Crystal & Space group & System & Theory & Remark & Result & experiment \\
\hline
(110)-oriented LaYAg2 surface & #225 & d_slab = 13.0 Å & HSE06 & - & calculated band gap 0.0 eV & - \\
Sr2FeNiO6 & #225 & neutral v_Ni defect, 40-atom host supercell & HSE06 & doubtful & spin polarisation in the vicinity of the Fermi level -28.83 % & - \\
Cu2Al3 & #164 & - & LAK & - & density of electronic states g(E) within roughly 0.4 eV on either side of the Fermi level 0.222 states/eV per atom & - \\
magnesium peroxide (MgO2) & #205 & - & OFR2 & - & calculated largest eigenvalue gap in the neighborhood of the Fermi level 4.158 eV; calculated E_LUMO − E_HOMO 4.158 eV & MgO2 (Pa-3): optical gap = 4.41 eV (nanostructure, UV-Vis absorption) \\
(10-10)-oriented Sr2PtIn6 surface & #164 & d_slab = 22.8 Å & PBEsol & - & vacuum work function 3.2 eV & - \\
WMo11 & #71 & neutral v_Mo defect (site 1 of 5), 24-atom host supercell & r²SCAN & - & average outward displacement of the defect's nearest neighbors -0.015 Å; max. displacement of host atoms 0.020 Å & - \\
HfPt4Se10 & #164 & neutral Hf_Pt defect (site 1 of 2), 45-atom cell, μ_i = μ_i(pure element) & rev-vdW-DF2 & doubtful: it includes the strain energy of another functional's geometry & defect formation energy -2.3 eV & - \\
In4AlN5 & #8 & neutral v_In defect (site 2 of 4), 30-atom host supercell & B3LYP & - & calculated largest eigenvalue gap in the neighborhood of the Fermi level 0.762 eV; calculated E_LUMO − E_HOMO 0.762 eV; total spin magnetic moment of the cell 3 Bohr magnetons; largest local spin magnetic moment μ_spin 0.697 Bohr magnetons & - \\
HgZn2S2Se & #160 & - & r2SCAN+D3(BJ) & - & electron effective mass m* 0.10 m0 & - \\
Ti3VWC5 & #160 & neutral Va_Ti defect (site 3 of 3), 40-atom cell, μ_i = μ_i(pure element) & PBEsol & - & defect formation energy 8.0 eV & - \\
NaHS & R3m & (11-20) surface, 15.5 Å film & HSE06 & - & E_vac − E_CBM 1.9 eV & - \\
Hf2TaS3Se3 & - & two-dimensional (2D) nanosheet & PBEsol & - & density of electronic states g(E) within roughly 0.4 eV on either side of the Fermi level 0.364 states/eV per atom & - \\
InGaSb2 & #26 & Sn_In defect, substitution level 1/8 & LDA & - & calculated E_LUMO − E_HOMO 0.000 eV & - \\
Zr4VCN4 & Cm & - & PBEsol+DMFT & - & maximum long-time d-shell magnetic moment in the paramagnetic phase 0.393 Bohr magnetons; largest instantaneous d-electron local moment 1.841 Bohr magnetons & - \\
InClBr2 & #5 & two-dimensional (2D) nanosheet, 1L & HSEsol & - & E_vac − E_CBM 4.0 eV & - \\
Sc2NiAg & #123 & neutral Ag_Sc defect, 32-atom cell, μ_i = μ_i(pure element) & PBEsol & - & defect formation energy 0.5 eV & - \\
(100)-oriented MnRh5Cu2 surface & #139 & d_slab = 9.4 Å & PBEsol & - & surface energy σ 2.6 J/m^2 & - \\
Ti2InN & #194 & Na_In defect, substitution level 1/8 & HSE06 & - & density of electronic states g(E) within roughly 0.4 eV on either side of the Fermi level 0.403 states/eV per atom & - \\
(10-10)-oriented LaNiAl4Ge2 surface & #166 & d_slab = 5.9 Å & r²SCAN & - & mean distance to the closest neighbouring atom 2.501 Å; slab thickness d between the centres of the outermost atoms 5.641 Å; minimum interatomic distance 2.303 Å & - \\
FrBrCl3 & #1 & neutral Br_Cl defect (site 4 of 6), 30-atom cell, μ_i = μ_i(pure element) & optB86b-vdW & doubtful: it includes the strain energy of another functional's geometry & defect formation energy -0.2 eV & - \\
InSnBi & #156 & - & PBEsol & - & bulk modulus B 51 GPa & - \\
Ti4O & #47 & neutral v_O defect (site 1 of 3), 30-atom host supercell & r²SCAN & - & average outward displacement of the defect's nearest neighbors 0.004 Å; max. displacement of host atoms 0.054 Å & - \\
(100)-oriented Ga4AlSb5 surface & #82 & d_slab = 4.8 Å & HISS & - & E_vac − E_CBM 4.3 eV & - \\
Hg7ZnTe8 & #38 & neutral Te_i defect, 32-atom cell, μ_i = μ_i(pure element) & PBEsol & doubtful: the cell, or its vacuum, may be too small for this result & defect formation energy 1.3 eV & - \\
Sn5GeSe12 & #5 & - & r²SCAN & doubtful: it includes the strain energy of another functional's geometry & energy relative to the composition-weighted average of GeSe2 and SnSe2 in their Fdd2 forms 2.612 meV/atom & - \\
TaW5Mo & #42 & - & HSE06 & doubtful: it includes the strain energy of another functional's geometry & formation energy per atom 0.0 eV per atom & - \\
(11-20)-oriented Hf3O surface & #182 & d_slab = 11.0 Å & HSE06 & - & density of electronic states g(E) within roughly 0.2 eV on either side of the Fermi level 0.480 states/eV per atom & - \\
Y2I3 & #12 & La_Y defect (9-fold site), substitution level 1/12 & PET-OMat-S+D3(BJ) (machine-learned potential) & - & substitution energy 0.1 eV & - \\
(10-10)-oriented CaScSe2 surface & #166 & d_slab = 6.8 Å & r²SCAN & - & mean distance to the closest neighbouring atom 2.659 Å; slab thickness d between the centres of the outermost atoms 6.064 Å; minimum interatomic distance 2.505 Å & - \\
Cs2RbI3Br6 & C2/m & - & DSH & - & calculated band gap 4.0 eV & - \\
Mg4Zr8In19Pb & #8 & - & PBEsol & - & density of electronic states g(E) within roughly 0.4 eV on either side of the Fermi level 0.459 states/eV per atom & - \\
(110)-oriented CaC2-type cerium dicarbide surface & - & d_slab = 15.7 Å & MS1 & doubtful: the average over energy may be far from the value at the Fermi level itself, and can even change the other way & density of electronic states g(E) within roughly 0.2 eV on either side of the Fermi level 1.494 states/eV per atom & - \\